Simulation summary

| Formula | Symmetry | Case | Method | Remark | Result | experiment |
|---|---|---|---|---|---|---|
| LiCa2PSe | P4/mmm | -1.5% biaxial strain in the (001) plane | evGW0@r2SCAN | - | calculated band gap 2.80 eV | - |
| vanadium monosulfide | P-6m2 | - | PBEsol | - | volume 12.7 Å³ per atom | VS (P63/mmc): volume = 14.21 Å³/atom (diffraction) |
| V2CGe | R3m | - | SevenNet-0 (machine-learned potential) | - | elastic constant C44 60.60 GPa; Poisson's ratio (Hill average) 0.387; longitudinal speed of sound in a polycrystal 6.163 km/s; transverse speed of sound in a polycrystal 2.648 km/s; elastic Debye temperature 389.3 K | - |
| Ta3Sb | Pm-3n | - | PBEsol | - | volume 18.0 Å³ per atom | volume = 18.24 Å³/atom (diffraction) |
| H5NCl2 | Imm2 | 4 GPa | r2SCAN+D3(BJ) | - | lowest optical phonon at the zone centre (negative if imaginary) 126.5 cm⁻¹ | - |
| MgLu2GeO6 | R3 | (0001) biaxial strain, ε = +1.2% | HSE06 | - | calculated band gap 5.83 eV | - |
| Sn3Pt2S8Se2 | P3m1 | - | PET-OMat-S+D3(BJ) (machine-learned potential) | - | elastic constant C44 16.83 GPa; Poisson's ratio (Hill average) 0.244 | - |
| MnZnSe2 | P-4m2 | - | LDA | not the ground state | calculated band gap 0.00 eV | - |
| NbCuZn2 | P4/mmm | - | PET-OMAD-S (machine-learned potential) | - | lowest optical phonon at the zone centre (negative if imaginary) 125.9 cm⁻¹ | - |
| NbVF6 | I4/mmm | +3% biaxial strain in the (001) plane | MACE-MPA-0 (machine-learned potential) | - | highest zone-centre vibration of the computed cell 516.9 cm⁻¹; energy relative to the unstrained cell 18.27 meV/atom; mean in-plane stress, positive in tension 5.113 GPa | - |
| Au3NbSe2Te2 | Cmm2 | - | rSCAN | - | calculated smallest direct gap 1.427 eV | - |
| Ge5S2Se3 | I4/mmm | - | BEEF-vdW | - | formation energy -0.22 eV per atom | - |
| NaBeP | P-6m2 | - | PBEsol | - | hole mass (harmonic mean over directions) 0.590 m_e; shear modulus (Hill average) 34.90 GPa; Young's modulus (Hill average) 85.93 GPa; elastic constant C11 178.0 GPa; elastic constant C12 41.49 GPa | - |
| ZrRu2Si | Fm-3m | -3% [001] uniaxial strain | PBEsol on HSE06 bands with spin–orbit coupling | - | electron mobility at 300 K (mean over directions) 94.74 cm²/(V s); electron mobility at 300 K (along the stress) 7.546 cm²/(V s); electron mobility at 300 K (across the stress, on average) 138.3 cm²/(V s) | - |
| Sr2Mg2SiGe | P4mm | -2.25% [110] uniaxial strain | PBEsol | - | density of states within about 0.2 eV of the Fermi level 0.119 states/eV per atom; energy relative to the unstrained cell 3.484 meV/atom; uniaxial stress, positive in tension -1.976 GPa | - |
| AlB2P2As | I-4m2 | - | SCAN | - | volume 15.0 Å³ per atom | - |
| KLiCdS2 | I-4m2 | - | PET-MAD-S 1.6 (machine-learned potential) | - | elastic constant C44 1.52 GPa; Poisson's ratio (Hill average) 0.358 | - |
| NiCuAl | Cmcm | -2.4% biaxial strain in the (010) plane | HSE06 | - | volume 11.5 Å³ per atom | - |
| LiAg4H5 | I4/m | in the LiAg4F5 lattice | HSE06 | doubtful: this method may have relaxed the cell to another structure than the given one | calculated band gap 1.21 eV | - |
| LaPdSi | P-6m2 | +2.4% uniaxial strain along [1-100], other dimensions held | r2SCAN | - | mean distance to the nearest neighbour 2.738 Å; shortest distance from La to its first shell of neighbours 3.276 Å; longest distance from La to its first shell of neighbours 3.333 Å | - |
| TiSe2 | Fd-3m | - | LDA | - | volume 20.3 Å³ per atom | TiSe2 (P-3m1): volume = 21.80 Å³/atom (diffraction) |
| YAu3Ge | P4mm | - | PBEsol | - | lowest optical phonon at the zone centre (negative if imaginary) 58.11 cm⁻¹ | - |
| Co2TiSi2 | I4/mmm | - | r2SCAN | - | resistivity from phonons at 300 K (in the basal plane) 23.99 μΩ cm; resistivity from phonons at 300 K (along c) 10.05 μΩ cm; electron-phonon coupling constant λ 0.261; electrons' mean free path at 300 K 7.335 nm | - |
| ScLiGa2 | R-3m | in the ScCuGa2 lattice | HSE06 | - | density of states within about 0.2 eV of the Fermi level 0.289 states/eV per atom; mean Fermi velocity 6.698 10⁵ m/s | - |
| Pd2AgGa2 | P-3m1 | - | PET-OMat-S (machine-learned potential) | without LO-TO splitting | highest zone-center phonon frequency 207 cm⁻¹ | - |
| Y2Cu3Al | Cm | - | r2SCAN | - | calculated band gap 0.00 eV | - |
| YScCd | I4mm | - | r2SCAN | - | volume 25.8 Å³ per atom | - |
| wurtzite magnesium telluride | P63mc | - | r2SCAN0 | - | calculated smallest direct gap 4.341 eV | band gap = 3.49 eV (β, wurtzite, direct) |
| LiAg2La3O6 | C2/m | - | HSE06 | - | calculated band gap 4.37 eV | - |
| BaInAu2Zn | I-4m2 | - | HSE06 | - | volume 25.1 Å³ per atom | - |
| Be2SnSiP4 | I-4 | - | MACE-MPA-0 (machine-learned potential) | - | volume 18.3 Å³ per atom | - |
| Rb2MoH4Br2 | I4/mmm | - | r2SCAN+rVV10 | - | formation energy -0.45 eV per atom | - |